First-principles data

1. Pd2CoAu [P4/mmm, #123]: r²SCAN average volume per atom 15 Å3/atom
2. La3RuZn2 [P4/mmm, #123]: rev-vdW-DF2 average volume per atom 25 Å3/atom
3. stannite Cu2ZnGeS4 [I-42m, #121], uniaxially strained by +2.4% along [001]: MACE-MPA-0+D3(BJ) (machine-learned potential) average volume per atom 18 Å3/atom
4. A15 Zr3Sn [Pm-3n]: r²SCAN average volume per atom 22 Å3/atom; vs expt.: volume 22.31 Å³/atom (diffraction)
5. LiO [C2/m], at 1.5 GPa: PET-MAD-S 1.6 (machine-learned potential) average volume per atom 9 Å3/atom; vs expt.: LiO (P63/mmc) at ambient pressure: volume 8.37 Å³/atom (diffraction)
6. CsTlO2 [R-3m], -1.5% biaxial strain in the (0001) plane: SevenNet-0 (machine-learned potential) average volume per atom 19 Å3/atom
7. In2GaAlSb4 [Amm2, #38]: r²SCAN average volume per atom 32 Å3/atom
8. BaTiN2 [P4/nmm, #129]: DFT-LDA average volume per atom 15 Å3/atom
9. PbCdBr2I2 [C2/m, #12]: r2SCAN+D3(BJ) average volume per atom 36 Å3/atom
10. LiMgPdSn [F-43m, #216]: HSE average volume per atom 17 Å3/atom; vs expt.: volume 16.54 Å³/atom (diffraction)
11. MgLa2FeSe6 [R-3, #148]: GGA-PBEsol average volume per atom 22 Å3/atom
12. In7P4As3 [R3m, #160]: DFT-LDA average volume per atom 26 Å3/atom
13. rock-salt SrO [Fm-3m]: revTPSS average volume per atom 17 Å3/atom; vs expt.: volume 17.18 Å³/atom (diffraction)
14. NbMo4 [R-3m, #166]: GGA-PBEsol average volume per atom 16 Å3/atom
15. inverse perovskite Sr3SnO, uniaxially strained by -0.8% along [001]: r²SCAN average volume per atom 27 Å3/atom
16. CaAl2Se4 [Cccm, #66]: r²SCAN average volume per atom 25 Å3/atom
17. LaLuNb2O8 [Cm, #8]: r²SCAN average volume per atom 13 Å3/atom
18. Mg5Pd [P4/mmm, #123]: MS-B86bl average volume per atom 21 Å3/atom
19. AlTe [R3m, #160]: rev-vdW-DF2 average volume per atom 31 Å3/atom
20. LiZrRhSn [F-43m, #216]: r²SCAN average volume per atom 17 Å3/atom
21. TiIrBi [F-43m, #216]: DFT-LDA average volume per atom 20 Å3/atom
22. LuScIn4S8 [C2/m, #12], biaxial ε∥ = -3%, (010) plane: GGA-PBEsol average volume per atom 23 Å3/atom
23. Sr2AlO3H [I4mm, #107], pressure: 3 GPa: r2SCAN+rVV10 average volume per atom 12 Å3/atom
24. NbAg4 [I4/m, #87], biaxial ε∥ = -3%, (001) plane: HISS average volume per atom 17 Å3/atom
25. Ga2Se2S [Cm, #8], biaxial ε∥ = -1.5%, (100) plane: PET-OMAD-S+D3(BJ) (machine-learned potential) average volume per atom 20 Å3/atom
26. antiperovskite Ca3SnO [Pm-3m, #221]: CAM-B3LYP average volume per atom 22 Å3/atom; vs expt.: volume 22.59 Å³/atom (diffraction)
27. InAl3N3P [Pm, #6]: GGA-PBEsol average volume per atom 14 Å3/atom
28. anatase TiO2 [I41/amd], -0.8% uniaxial strain along [001]: HSE average volume per atom 11 Å3/atom; vs expt.: unstrained TiO2 (I41/amd): volume 11.37 Å³/atom (298 K, diffraction)
29. ZrNbN2 [Pmmn, #59]: r²SCAN average volume per atom 11 Å3/atom
30. TiSn3O8 [Immm, #71]: MACE-MPA-0+D3(BJ) (machine-learned potential) average volume per atom 12 Å3/atom
31. ZrSnSeTe3 [P3m1]: rVV10 average volume per atom 31 Å3/atom
32. L12 Pt3Sn [Pm-3m, #221], biaxial ε∥ = -0.5%, (111) plane: SCAN average volume per atom 16 Å3/atom; vs expt.: unstrained Pt3Sn (Pm-3m): volume 16.00 Å³/atom (diffraction)